PBEsol+DMFT run on tetragonal HfNb3Ru2 (P4/mmm, #123) finished: calculated bandgap = 0.0 eV
HSE06 run on monoclinic TlFeS2 (C2/m, #12) (remark: not the ground state; doubtful: it relaxed to a cell whose proportions differ from the given one's by over 8%) finished: calculated bandgap = 0.0 eV
HSE06 run on orthorhombic Ti3HfC3N (Amm2, #38), with the lattice vectors of Ti3NbC3N finished: calculated bandgap = 0.0 eV
HSE06 run on TlTeS (P1) finished: calculated bandgap = 1.7 eV
HSE06 run on rhombohedral MgSc2GeO6 (R3, #146) finished: calculated bandgap = 6.3 eV
EV93 run on rhombohedral PbHfO3 (R3m, #160), (0001) biaxial strain, ε∥ = -2.25%, ε⊥ = 0 finished: calculated bandgap = 3.4 eV; vs measured: unstrained PbHfO3 (perovskite, Pbam): band gap 3.4 eV (optical measurement)
evGW0@r2SCAN run on orthorhombic SrAlGaTe4 (I222, #23) finished: calculated bandgap = 2.0 eV
r2SCAN+D3(BJ)-ATM run on Nb5Mo3 (P4/mmm), +2% biaxial strain in the (100) plane, other dimensions held finished: calculated bandgap = 0.0 eV
r2SCAN run on tetragonal MgPt4AgSb (P4/mmm, #123) finished: calculated bandgap = 0.0 eV
r2SCAN+D3(BJ) run on trigonal PtSSe (P3m1, #156), under 4 GPa finished: calculated bandgap = 0.0 eV
rVV10 run on monoclinic ZrSeTe (C2/m, #12), -0.8% [100] uniaxial strain finished: calculated bandgap = 0.0 eV
HSE06 run on trigonal CdZn5Se6 (P3m1, #156) finished: calculated bandgap = 2.0 eV; vs measured: CdZn5Se6 (alloy, F-43m): band gap 2.43 eV (295 K, free-exciton photoluminescence)